{"compound": "rhombohedral Pb₇S₄Se₃", "space_group": "R-3m", "system": "-3% strain along [11-20], no Poisson relaxation", "method": "DFT (PBEsol)", "E(ε) − E(0) [meV atom⁻¹]": 7.883, "axial stress under uniaxial loading (tensile positive) [GPa]": -3.164}
{"compound": "vacancy-ordered double perovskite SnCs₂Cl₆", "space_group": "Fm-3m", "method": "r2SCAN meta-GGA", "calculated bandgap energy [eV]": 3.19, "experiment": "band gap 3.9 eV (vacancy-ordered double perovskite)"}
{"compound": "cubic calcium aluminum sulfide CaAl₂S₄", "space_group": "Fd-3m", "method": "HSE06@PBE", "calculated min. direct gap [eV]": 3.624, "experiment": "CaAl2S4 (Fddd): optical gap 4.83 eV (at 13 K, by optical absorption, on a single crystal)"}
{"compound": "tetragonal FeCuOTe", "space_group": "P4/nmm", "method": "SCAN", "calculated bandgap energy [eV]": 0.00}
{"compound": "tetragonal AsF₅", "space_group": "I4/m", "system": "-0.8% equibiaxial strain in (001)", "method": "PBE0@PBE", "calculated min. direct gap [eV]": 6.936}
{"compound": "monoclinic ordered Hf₀.₅Zr₀.₅O₂", "space_group": "Pc", "system": "+1% equibiaxial strain in (010)", "method": "DFT (PBEsol)", "E(ε) − E(0) [meV atom⁻¹]": 1.837, "average in-plane stress (tensile positive) [GPa]": 2.561}
{"compound": "rhombohedral titanium bismuth iron oxide TiBiFe₂O₆", "space_group": "R3", "method": "DFT-LDA", "electronic DOS in a window of about ±0.2 eV centered on the Fermi energy [states/eV per atom]": 0.851, "electron spin polarization in an energy window around EF [%]": 14.52, "maximum site-projected spin moment [Bohr magnetons]": 3.786}
{"compound": "BiSBr", "system": "2D form, in-plane εxx = εyy = +1.5%", "method": "DFT (PBE)", "electron affinity (EA) [eV]": 5.13}
{"compound": "CuIn2", "space_group": "P-3m1", "system": "at 4 GPa", "method": "DFT (PBEsol)", "average volume per atom [Å³/atom]": 18.9}
{"compound": "monoclinic AlBNSb", "space_group": "Cm", "system": "uniaxial strain ∥ [010]: -2.25%", "method": "r2SCAN meta-GGA", "average volume per atom [Å³/atom]": 15.7}
{"compound": "rock-salt InN", "method": "GFN1-xTB (tight binding)", "Hill-averaged shear modulus GH [GPa]": 71.92, "Hill-averaged Young's modulus [GPa]": 180.8, "energy relative to wurtzite [meV atom⁻¹]": 126.2, "Poisson's ratio (Hill)": 0.257, "vL (polycrystal) [km/s]": 5.428, "polycrystalline transverse sound velocity [km/s]": 3.106}
{"compound": "tetragonal zirconium niobium nitride ZrNbN₂", "space_group": "P4/mmm", "method": "DFT (PBEsol)", "elastic stiffness constant C33 [GPa]": 649.8, "elastic stiffness constant C44 [GPa]": 114.5, "Poisson's ratio (Hill)": 0.273, "vL (polycrystal) [km/s]": 8.037, "polycrystalline transverse sound velocity [km/s]": 4.490, "Debye temperature from elastic constants [K]": 666.6}
{"compound": "hexagonal ordered Hf₀.₉Zr₀.₁", "space_group": "P-6m2", "method": "DFT (PBEsol)", "electronic DOS in a window of about ±0.2 eV centered on the Fermi energy [states/eV per atom]": 0.751}
{"compound": "rhombohedral zinc indium scandium oxide Zn₃InScO₆", "space_group": "R3m", "method": "MACE-MPA-0+D3(BJ) (machine-learned potential)", "Hill-averaged shear modulus GH [GPa]": 44.83, "Hill-averaged Young's modulus [GPa]": 121.4, "elastic stiffness constant C11 [GPa]": 214.3, "elastic stiffness constant C12 [GPa]": 136.4, "elastic stiffness constant C13 [GPa]": 86.70, "elastic stiffness constant C33 [GPa]": 206.8}
{"compound": "rhombohedral indium gallium aluminum antimonide In₂GaAlSb₄", "space_group": "R3m", "system": "+3% biaxial strain parallel to (0001), zero out-of-plane strain", "method": "PET-OMat-S (machine-learned potential)", "E(ε) − E(0) [meV atom⁻¹]": 17.04, "average in-plane stress (tensile positive) [GPa]": 2.570}
{"compound": "CoNi2Ru", "space_group": "Cmmm", "method": "DFT (PBE)", "ρ_calc [g/cm³]": 9.766, "mean nearest-neighbour (NN) spacing [angstrom]": 2.506, "a [angstrom]": 5.071, "lattice constant b [angstrom]": 7.424, "c lattice constant [angstrom]": 2.506, "average nearest-neighbor distance at the 12-coordinate Ru site [angstrom]": 2.556}
{"compound": "trigonal CdGeSb₂Se₅", "space_group": "P3m1", "method": "rev-vdW-DF2", "remark": "doubtful: the gap is so narrow that the bands may be inverted", "hole effective mass (harmonic mean over directions) [mₑ]": 0.366}
{"compound": "monoclinic Fe-Pt-Pd-Ni compound Fe₃Pt₃PdNi₅", "space_group": "Pm", "system": "+1.5% strain along [100], no Poisson relaxation", "method": "r2SCAN meta-GGA", "electronic DOS in a window of about ±0.4 eV centered on the Fermi energy [states/eV per atom]": 0.651, "electron spin polarization in an energy window around EF [%]": -54.24, "maximum site-projected spin moment [Bohr magnetons]": 3.392}
{"compound": "orthorhombic lithium manganese niobium oxide LiMnNbO₄", "space_group": "Imma", "method": "revPBE", "remark": "not the ground state", "electronic DOS in a window of about ±0.4 eV centered on the Fermi energy [states/eV per atom]": 0.168, "electron spin polarization in an energy window around EF [%]": 41.15, "maximum site-projected spin moment [Bohr magnetons]": 4.455}
{"compound": "monoclinic Si₂GeO₆", "space_group": "C2", "system": "+1.2% equibiaxial strain in (001)", "method": "DFT (PBEsol)", "remark": "doubtful", "hole effective mass (harmonic mean over directions) [mₑ]": 3.225}
{"compound": "monoclinic TiSSe", "space_group": "Cm", "method": "r2SCAN meta-GGA", "remark": "doubtful: it includes the strain energy of another functional's geometry", "ΔEf [eV atom⁻¹]": -1.37}
{"compound": "tetragonal Sr-Ca-Hg-Sn compound SrCa₃Hg₂Sn₂", "space_group": "P-4m2", "system": "uniaxial strain ∥ [001]: -1.5%", "method": "DFT (PBE)", "a [angstrom]": 5.550, "c lattice constant [angstrom]": 7.617, "ρ_calc [g/cm³]": 5.991, "mean nearest-neighbour (NN) spacing [angstrom]": 3.341, "min. Sn–1NN distance [angstrom]": 3.323, "first-shell Sn bond distance (max.) [angstrom]": 3.974}
{"compound": "trigonal ordered In₀.₂₅Ga₀.₇₅Se", "space_group": "P3m1", "method": "HSE06@PBE", "calculated bandgap energy [eV]": 1.20}
{"compound": "rhombohedral lithium tantalum niobium oxide Li₂TaNbO₆", "space_group": "R-3", "system": "uniaxial strain ∥ [0001]: -3.6%", "method": "GW (G0W0@PBE)", "calculated min. direct gap [eV]": 4.155}